Calculated properties

| compound | symmetry | case | functional | remark | result | measured |
|---|---|---|---|---|---|---|
| ordered GeS<sub>0.25</sub>Se<sub>0.5</sub>Te<sub>0.25</sub> | Cmmm | - | PET-OMat-S (machine-learned potential) | - | volume 23.1 Å³/atom | - |
| Ti<sub>6</sub>GaO | R-3 | - | r2SCAN | - | density of states within about 0.2 eV of the Fermi level 0.774 states/eV per atom | - |
| ordered Zr<sub>0.75</sub>Ti<sub>0.25</sub>Se<sub>0.5</sub>Te<sub>1.5</sub> | P2/m | ε<sub>biax</sub> = +2% in the (001) plane | HSE06+D3(BJ) | - | density of states within about 0.4 eV of the Fermi level 0.208 states/eV per atom; energy relative to the unstrained cell 5.797 meV/atom; mean in-plane stress, positive in tension 1.715 GPa | - |
| GaAlN2 | Cm | +2.25% uniaxial strain along [100] | r2SCAN+D4 | - | mean electronic relative permittivity 4.803; long-wavelength refractive index (mean over directions) 2.192 | Al0.5Ga0.5N (alloy, P63mc): electronic permittivity 4.4 (film, in the basal plane, infrared ellipsometry) |
| SnSi3 | P-4m2 | at 1 GPa | PBEsol | doubtful: the gap is so narrow that the bands may be crossed or inverted | calculated smallest direct gap 0.385 eV | - |
| SiH3I | Pmn21 | at 4.5 GPa | r2SCAN+D3(BJ) | without LO-TO splitting | highest zone-center phonon 2307 cm-1 | - |
| zinc-blende BP | F-43m | - | r2SCAN | - | bulk modulus 170 GPa | bulk modulus 173 GPa |
| Mg<sub>7</sub>Ga | Fm-3m | - | PBEsol | - | resistivity at 300 K 7.0 μΩ cm | - |
| Zr<sub>3</sub>FeO | Pm-3m | - | r2SCAN | not the ground state | calculated band gap 0.00 eV | - |
| MnCdSe<sub>2</sub> | R-3m | keeping the MnHgSe<sub>2</sub> lattice | HSE06 | - | magnetic moment 0.79 μB/atom | - |
| In<sub>2</sub>Al<sub>3</sub>AsBi<sub>4</sub> | R3m | - | HSE12s | - | volume 32.4 Å³/atom | - |
| ordered Hf<sub>0.75</sub>Zr<sub>0.25</sub>O<sub>2</sub> | P1 | - | r2SCAN+D3(BJ)-ATM | doubtful: it includes the strain energy of another functional's geometry | formation energy -3.80 eV/atom | - |
| FeCr<sub>2</sub>S<sub>4</sub> | C2/m | P = 12 GPa | r2SCAN+rVV10 | - | density of states within about 0.2 eV of the Fermi level 0.481 states/eV per atom | - |
| Al<sub>3</sub>NAs<sub>2</sub> | I-4m2 | P = 12 GPa | WC | - | volume 15.9 Å³/atom | - |
| Au<sub>2</sub>Al | Fm-3m | - | PBEsol | - | volume 18.1 Å³/atom | - |
| NaBr | P42/mnm | - | r2SCAN | doubtful: two programs disagree under PBEsol | lattice constant a 7.751 Å; lattice constant c 4.829 Å | - |